First-principles data

Calculations on the point defect O<sub>N</sub> (next to 3 La and 3 Y) in Y<sub>2</sub>LaN<sub>3</sub> in P-3m1, trigonal (1 in 12) with WC (remark: doubtful: it includes the strain energy of another functional's geometry) yield a substitution energy of -3.51 eV.
With LAK, we obtain for the point defect Hf<sub>Fe</sub> in bcc iron (12.5% Hf) a density of states within about 0.4 eV of the Fermi level of 0.782 states/eV per atom, a spin polarisation near the Fermi level of -63.08 %, a net spin moment of the cell of 17.7 μB and a largest spin moment on one atom of 3.026 μB.
With r²SCAN, we obtain for CoFeMn in I4mm, tetragonal a density of states within about 0.2 eV of the Fermi level of 0.800 states/eV per atom, a mean Fermi velocity of 3.286 10⁵ m/s, a spin polarisation near the Fermi level of 43.48 % and a largest spin moment on one atom of 2.927 μB.
With rVV10, we obtain for a 2D sheet of CdAgSb<sub>3</sub> in I4mm, tetragonal (1 layer) a formation energy of 0.28 eV/atom.
Calculations on a (010) slab of NiFeB<sub>2</sub> in Pmn2<sub>1</sub>, orthorhombic (5.2 Å film) with GGA-PBE yield a work function of 4.50 eV.
With PET-OMAD-S (machine-learned potential), we obtain for ZnHgSeTe in P3m1, trigonal a bulk modulus of 49 GPa.
Calculations on a (010) slab of Al<sub>3</sub>GaAs<sub>3</sub>Sb in Cm, monoclinic (10.2 Å film) with PBE0@PBE yield a theoretical smallest direct gap of 2.198 eV.
Calculations on CoReP in Pnma, orthorhombic with GGA-PBE yield an elastic Debye temperature of 418.8 K.
With r²SCAN, we obtain for a (110) film of InP (about 8 Å thick, with Sb for the outermost P) an ionization energy of 4.50 eV.
Calculations on a (100) slab of MnCsP in P4/nmm, tetragonal (5.7 Å film) with GGA-PBEsol yield a work function of 2.18 eV.
Calculations on the point defect B<sub>C</sub> in Si<sub>2</sub>CO<sub>6</sub> in C2, monoclinic (16.7% B) with GGA-PBEsol yield a net spin moment of the cell of 1 μB and a largest spin moment on one atom of 0.143 μB.
With GGA-PBE, we obtain for a (111) slab of body-centered cubic potassium (13.6 Å film) a surface energy of 0.14 J/m2. Measurements on K (bcc, Im-3m) find a mean surface energy of 0.149 J/m².
Calculations on a (100) slab of In<sub>5</sub>Sb<sub>4</sub>Bi in Imm2, orthorhombic (9.3 Å film) with AM05 yield an electron affinity of 3.55 eV.
With RPBE, we obtain for Li2TaNbO6 in C2 (remark: doubtful: it includes the strain energy of another functional's geometry) a formation energy of -2.50 eV/atom.
With GGA-PBEsol, we obtain for the (11-20) surface of InGaNSb in P3m1 (7.7 Å film) an electron affinity of 4.37 eV.
With PBE+D3, we obtain for a (001) slab of alpha-cristobalite silica (8.8 Å film) (remark: doubtful: it includes the strain energy of another functional's geometry) a surface energy of 1.96 J/m2. When SiO2 (phase not stated) is measured, the mean surface energy is 0.287 J/m² (surface free energy in vacuo).
Calculations on a neutral S vacancy (site 3 of 3) in Cd8S7Se in Cmmm (32-atom cell, from the pure elements) with LDA (remark: doubtful: it includes the strain energy of another functional's geometry) yield a formation energy of 2.40 eV.
Calculations on a (101) slab of Cr<sub>2</sub>BaAs<sub>2</sub> in I4/mmm, tetragonal (7.6 Å film) with r²SCAN (remark: not the ground state) yield a density of states within about 0.2 eV of the Fermi level of 0.431 states/eV per atom, a spin polarisation near the Fermi level of -8.53 % and a largest spin moment on one atom of 2.842 μB.
With revTPSS, we obtain for a (0001) slab of alpha-quartz germanium dioxide (5.7 Å film) (remark: doubtful: it includes the strain energy of another functional's geometry) a surface energy of 1.69 J/m2.
Calculations on the point defect Bi<sub>Ge</sub> (site 2 of 5) in Ge<sub>5</sub>SiN<sub>8</sub> in Pm, monoclinic (1 in 10) with PBE+D3 (remark: doubtful: the moment doesn't fit the electron count, so bands are partly filled on this k-mesh) yield a net spin moment of the cell of 0.500 μB and a largest spin moment on one atom of 0.113 μB.
With PBE+D3(BJ), we obtain for a sheet of BiBr3 in P-31m (2 layers) a cleavage energy of 0.18 J/m2.
Calculations on LiAg<sub>3</sub>S<sub>2</sub> in Ibam, orthorhombic with GGA-PBE yield a volume of 22.3 Å³/atom.
Calculations on a (010) slab of Ag<sub>2</sub>GeS<sub>3</sub> in Cmc2<sub>1</sub>, orthorhombic (3.5 Å film) with HSE06@PBE yield a theoretical smallest direct gap of 2.620 eV. Experimentally, bulk Ag2GeS3 (Cmc21) has a smallest direct gap of 2.13 eV (powder, UV-vis diffuse reflectance).
With MACE-MPA-0 (machine-learned potential), we obtain for a (100) slab of scandium phosphate in I-4, tetragonal (8.6 Å film) a surface energy of 0.87 J/m2.
With LDA (VWN), we obtain for a (001) slab of rock-salt tin telluride (12.6 Å film) (remark: doubtful: it includes the strain energy of another functional's geometry) a surface energy of 0.28 J/m2.
With GGA-PBE, we obtain for the point defect Se<sub>Sb</sub> (next to 1 Al and 3 In) in Al<sub>2</sub>Ga<sub>2</sub>InSb<sub>5</sub> in Cm, monoclinic (1 in 15) a lattice constant a of 7.748 Å, a lattice constant b of 4.466 Å, a lattice constant c of 18.26 Å, a mean distance from the doped site to its 4 nearest neighbours of 2.727 Å and a change in volume per atom of -0.491 %.
Calculations on a (010) slab of LiAuTe<sub>4</sub> in P2/c, monoclinic (8.8 Å film) with GGA-PBE (remark: doubtful: it includes the strain energy of another functional's geometry) yield a surface energy of 0.17 J/m2.
Calculations on WMoO6 in Pmc21 with rev-vdW-DF2 yield a theoretical band gap of 1.36 eV.
With HSE06@PBE, we obtain for a (0001) slab of SiGe in P6<sub>3</sub>/mmc, hexagonal (19.3 Å film, hydrogen-capped) an electron affinity of 3.39 eV.
With GGA-PBE, we obtain for the (100) surface of YCuAs2 in P4/nmm (3.9 Å film) a work function of 4.23 eV.
Calculations on a (110) slab of HgNa<sub>2</sub>O<sub>2</sub> in I4/mmm, tetragonal (7.4 Å film) with GGA-PBE yield a theoretical smallest direct gap of 1.895 eV.
With GGA-PBEsol, we obtain for a (11-20) slab of CSi<sub>3</sub> in P3m1, trigonal (10.1 Å film) a mean distance to the nearest neighbour of 1.999 Å, a distance between the film's outermost nuclei of 9.955 Å and a shortest distance between two atoms of 1.826 Å.